Computed values

1. RbK2Cu3P2 (space group R-3m): DFT-HSE06 calculated electronic band gap 2.07 eV
2. Na2MnSiSe4 (space group P-4, no. 81): TASK calculated electronic band gap 2.80 eV
3. Ta2CrCo (space group P4/mmm, no. 123): DFT-HSE06 calculated electronic band gap 0.00 eV
4. Ga2PAs (space group R-3m, no. 166): DFT-HSE06 calculated electronic band gap 1.11 eV [experiment: GaP0.5As0.5 (alloy, F-43m): band gap 2.05 eV]
5. CaAl2S4 (space group I4/m, no. 87): DFT-HSE06 calculated electronic band gap 4.61 eV [experiment: CaAl2S4 (Fddd): band gap 4.63 eV (single crystal, 300 K, optical energy gap)]
6. In (space group I4/mmm, no. 139), +2% strain applied along the [001] axis: HSE12 calculated electronic band gap 0.00 eV [experiment: unstrained In (I4/mmm): band gap 0 eV (a metal, no gap)]
7. MgC2 (space group P4_2/mnm, no. 136): mTASK calculated electronic band gap 3.63 eV
8. NaLiCa2Cl6 (space group R3, no. 146): DFT-HSE06 calculated electronic band gap 7.03 eV